Simulation summary

MS2 predicts that Ga$_{2}$AlPAs$_{2}$ (I$\bar{4}$m2) has a calculated bandgap of 1.74 eV.
HSE06 hybrid DFT gives SrAg3AlGa (P63/mmc) a bulk modulus B of 62 GPa.
PBEsol+DMFT gives InFeF6 (P-1) (-1% uniaxial strain along [11-20]) a maximum PM-phase persistent d-shell moment of 4.805 μ_B and a max. instantaneous d moment of 4.823 μ_B.
DFT (PBEsol) predicts that SrZrN$_{2}$ (R$\bar{3}$m) has an average volume per atom of 14.3 Å³/atom.
r2SCAN meta-GGA predicts that BaAu$_{2}$SnTe$_{4}$ (I222) has a density of 6.760 g/cm3, a nearest-neighbor distance averaged over all atoms of 2.763 Å, a lattice parameter a of 7.384 Å, a b-axis lattice constant of 8.647 Å, a cell length c of 8.928 Å and a mean distance d$_{avg}$ of the 4 nearest atoms from the Sn site of 2.786 Å.
r2SCAN meta-GGA predicts that CsK$_{2}$Rb$_{2}$F$_{5}$ (C2/m) has a density of 3.625 g/cm3, a nearest-neighbor distance averaged over all atoms of 2.719 Å, a lattice parameter a of 13.18 Å, a b-axis lattice constant of 3.935 Å, a cell length c of 9.678 Å and a conventional-cell β of 119.4 deg.
r2SCAN meta-GGA gives Ag$_{4}$SnSb (P4/mmm) an average volume per atom of 20.4 Å³/atom.
r2SCAN meta-GGA predicts that CdZn$_{3}$Si$_{2}$O$_{8}$ (R$\bar{3}$m) has a softest optical mode frequency at q = 0 (negative if unstable) of 74.12 1/cm, a Tr(κ$_{L}$)/3 at room temperature of 4.136 W/m·K, a κ$_{ph}$(300 K) perpendicular to the c axis of 4.331 W/m·K, a lattice contribution to the c-axis thermal conductivity at room temperature of 3.745 W/m·K and an isotopically pure lattice thermal conductivity κ$_{pure}$ at room temperature, averaged over x, y and z of 4.177 W/m·K.
rSCAN predicts that chromium diboride (R$\bar{3}$m) (fixed MoB$_{2}$ cell) has a near-Fermi-level density of states (DOS, window half-width ≈ 0.2 eV) of 0.503 states/eV per atom.
r2SCAN meta-GGA predicts that Cs$_{2}$Li$_{3}$I$_{5}$ (C2/m) (at 8 GPa) has an average volume per atom of 29.1 Å³/atom.
r2SCAN meta-GGA predicts that ScNiAl (P$\bar{6}$2m) has a lattice parameter a of 6.766 Å, a cell length c of 3.573 Å, a density of 4.593 g/cm3 and a nearest-neighbor distance averaged over all atoms of 2.568 Å.
DFT (PBEsol) gives SrMgZnGa$_{2}$ (I$\bar{4}$m2) (remark: without LO-TO splitting) a top zone-centre optical mode of 248 1/cm.
DFT (PBEsol) gives CsCa4As3 (P4/mmm) (remark: without LO-TO splitting) a top zone-centre optical mode of 241 1/cm.
optB86b-vdW predicts that Nb$_{4}$Ru$_{2}$Mo$_{3}$ (P$\bar{3}$m1) has a near-Fermi-level density of states (DOS, window half-width ≈ 0.2 eV) of 0.661 states/eV per atom.
PET-OMat-S (machine-learned potential) gives RuPdSi (P4/nmm) (remark: doubtful: it relaxed to a cell whose proportions differ from the given one's by over 8%) an average volume per atom of 14.7 Å³/atom.
DFT-LDA gives Li$_{2}$MgCdSb$_{2}$ (P$\bar{4}$m2) an average volume per atom of 23.0 Å³/atom.
GFN1-xTB (tight binding) gives rhodium (P6$_{3}$/mmc) (ε$_{biax}$ = -2% in the (0001) plane) an average volume per atom of 14.0 Å³/atom. In experiments on unstrained Rh (Fm-3m), the volume is 13.75 Å³/atom (diffraction).
PET-MAD-S 1.6 (machine-learned potential) gives Rh$_{2}$Cu$_{3}$ (R$\bar{3}$m) a formation energy of 0.05 eV atom⁻¹.
r²SCAN+rVV10 predicts that Pt$_{2}$CoNiCu$_{2}$Al$_{4}$ (Cm) has a formation energy of -0.45 eV atom⁻¹.
DFT (PBEsol) predicts that SrCa$_{3}$Li$_{2}$ (P4mm) has a softest optical mode frequency at q = 0 (negative if unstable) of 55.82 1/cm, a phonon resistivity ρ$_{ph}$ perpendicular to c at room temperature of 13.33 μΩ cm, a phonon-limited electrical resistivity ρ$_{c}$ at room temperature of 14.41 μΩ cm, an electron-phonon interaction constant lambda of 0.159 and a mean free path l$_{e}$ of conduction electrons at room temperature of 14.87 nm.
AM05 predicts that CuPdIn (C2/m) (fixed PtPdIn cell) has a near-Fermi-level density of states (DOS, window half-width ≈ 0.2 eV) of 0.401 states/eV per atom.
r²SCAN+rVV10+SOC gives ZrNb$_{2}$Se$_{4}$Te$_{2}$ (P3m1) a calculated bandgap of 0.00 eV.
DFT (PBEsol) gives Nb3AuN (Pm-3m) (remark: without LO-TO splitting) a top zone-centre optical mode of 648 1/cm.
DFT (PBEsol) predicts that NbMnFeSn (F$\bar{4}$3m) has a softest optical mode frequency at q = 0 (negative if unstable) of 180.8 1/cm.